First-principles data

compound	space group	system	theory	remark	result	expt.
lithium metaarsenite	P4mm	-	PBE+D3(BJ)	-	ΔHf -1.38 eV per atom	-
TiMo3N2	Imm2	-	DFT-r2SCAN	-	electronic density of states near the Fermi level (within about 0.2 eV) 0.349 states/eV per atom	-
NbO6RuSr2	C2/m	-	DFT-PBEsol	-	total magnetic moment per atom 0.10 μB/atom	-
Cd2F8NiZn	Immm	-	DFT-PBEsol	-	density 5.230 g/cm3; average distance from each atom to its closest neighbor 2.038 angstrom; length of lattice vector a 6.559 angstrom; b-axis length 6.948 angstrom; c-axis length 6.980 angstrom; average Ni-site bond length (6 nearest neighbors) 2.017 angstrom	-
Sn2SSe	R-3m	-3% biaxial strain in the (10-10) plane, other dimensions held	DFT (LDA)	-	lowest ω_opt(Γ) (< 0 if imaginary) 48.80 cm⁻¹	-
Ga4Al2P5Sb	Cm	-0.8% biaxial strain in the (010) plane	DFT-PBEsol	-	atomic volume 21.3 Å^3/atom	-
CrN2Ti	P4/mmm	-1.2% biaxial strain in the (110) plane	DFT (LDA)	-	atomic volume 8.6 Å^3/atom	-
ZrTaNbVC4	R3m	-	DFT-PBEsol	-	lowest ω_opt(Γ) (< 0 if imaginary) 113.2 cm⁻¹	-
PdPtSi4	R-3m	+4.5% shear strain between [1-100] and [0001]	DFT-PBEsol	-	electronic density of states near the Fermi level (within about 0.2 eV) 0.432 states/eV per atom	-
rutile germania	P4_2/mnm	+0.75% biaxial strain in the (110) plane	MACE-MPA-0 (machine-learned potential)	-	lowest ω_opt(Γ) (< 0 if imaginary) 163.6 cm⁻¹	-
Ge2S2Sc2Te3	Cm	at 1.5 GPa	DFT-PBE	-	electron effective mass 0.54 mₑ	-
CsCl-type lithium auride	-	+3% biaxial strain in the (111) plane	PW91	-	electronic density of states near the Fermi level (within about 0.2 eV) 0.226 states/eV per atom; mean Fermi velocity ⟨vF⟩ 11.09 10⁵ m/s; strain energy 9.622 meV atom⁻¹; average in-plane stress (σxx + σyy)/2 (tensile > 0) 3.221 GPa	-
CuLi2F3	Immm	at 4.5 GPa	DFT-PBEsol	-	length of lattice vector a 2.838 angstrom; b-axis length 4.046 angstrom; c-axis length 9.264 angstrom; density 4.197 g/cm3; average distance from each atom to its closest neighbor 1.940 angstrom; average Cu-site bond length (8 nearest neighbors) 2.356 angstrom	-
MgO6Sn5	P4mm	-	r2SCAN+D3(BJ)	-	mh* (harmonic average over directions) 1.342 mₑ	-
CSiSn	Cm	-	DFT-PBEsol	doubtful: it includes the strain energy of another functional's geometry	ΔHf 0.53 eV per atom	-
alpha-quartz silica	-	+1% uniaxial strain along [0001]	rigid-ion Morse (force field)	-	atomic volume 12.8 Å^3/atom	unstrained SiO2 (P3221): volume 12.58 Å³/atom (298 K, diffraction)